Crystal & Symmetry & System & Theory & Calculated smallest direct gap [eV] & measured \\
\hline
InTe & - & two-dimensional crystal & PBE0@PBE & 3.137 & - \\
Ge$_{2}$SnSiO$_{8}$ & Pm & -1% biaxial strain parallel to (001) & DFT (PBE) & 1.927 & - \\
Cd$_{4}$Se$_{3}$Te & P3m1 & -1.5% axial strain in the [0001] direction & HSE06 hybrid DFT & 1.040 & - \\
spinel Zr$_{3}$N$_{4}$ & - & - & WC & 0.674 & Zr3N4 (cubic (c-Zr3N4), I-43d): band gap 1.6 eV \\
CdZn$_{2}$HgSe$_{2}$Te$_{2}$ & Cmm2 & shear strain of +2.25% between the [010] and [100] directions & HSE06@PBE & 0.905 & - \\
MgGeO$_{2}$ & C2/m & - & DFT-LDA & 2.673 & - \\
HgZnS$_{2}$ & R3m & - & DFT (PBEsol) & 0.354 & - \\
InGaAl4N6 & P3m1 & +0.75% biaxial strain in the (0001) plane & HSE06@PBE & 2.655 & - \\
MgZn$_{7}$O$_{8}$ & Pm & -0.8% axial strain in the [010] direction & r²SCAN+D3(BJ) & 1.402 & - \\
low quartz (SiO$_{2}$) & - & +1.2% biaxial strain parallel to (0001) & DFT (PBEsol) & 5.952 & unstrained SiO2 (P42/mnm): optical gap 8.75 eV (single crystal, 290 K, optical absorption threshold) \\
ScGaAl$_{4}$N$_{6}$ & Cm & - & DFT (PBEsol) & 3.542 & - \\
tetragonal PbTiO3 & P4mm & +1% biaxial strain in the (001) plane, other dimensions held & DFT (PBE) & 2.935 & - \\